[PET-OMAD-S (machine-learned potential)] cubic Ga4SbAs3 [P-43m, #215], cell parameters taken from In4SbAs3 (remark: without LO-TO splitting): top zone-centre optical mode = 190 cm-1
[MACE-MPA-0 (machine-learned potential)] diamond (carbon), under uniaxial strain of -2% in the [001] direction (remark: without LO-TO splitting): top zone-centre optical mode = 1195 cm-1 [experiment: unstrained C (diamond, Fd-3m): highest zone-centre phonon 1332 cm⁻¹ (single crystal, T2g, Raman)]
[PBEsol] trigonal InAl2Y3N6 [P31m, #157] (remark: without LO-TO splitting): top zone-centre optical mode = 682 cm-1
[PBEsol] cubic SnFe3 [Fm-3m, #225] (remark: without LO-TO splitting): top zone-centre optical mode = 256 cm-1
[LDA] fluorite-type CuAl2, -3% equibiaxial strain in (001) (remark: without LO-TO splitting): top zone-centre optical mode = 339 cm-1
[r²SCAN+rVV10] monoclinic indium monoselenide, external pressure of 1 GPa (remark: without LO-TO splitting): top zone-centre optical mode = 223 cm-1 [experiment: InSe (gamma (layered), R3m) at ambient pressure: highest zone-centre phonon 227 cm⁻¹ (Raman)]
[PET-OMAD-S (machine-learned potential)] cubic PtMg2Li [Fm-3m, #225], +2% biaxial strain in (111), no Poisson relaxation (remark: without LO-TO splitting): top zone-centre optical mode = 358 cm-1
[PBE] orthorhombic Al2YScO6 [Imm2, #44] (remark: without LO-TO splitting): top zone-centre optical mode = 734 cm-1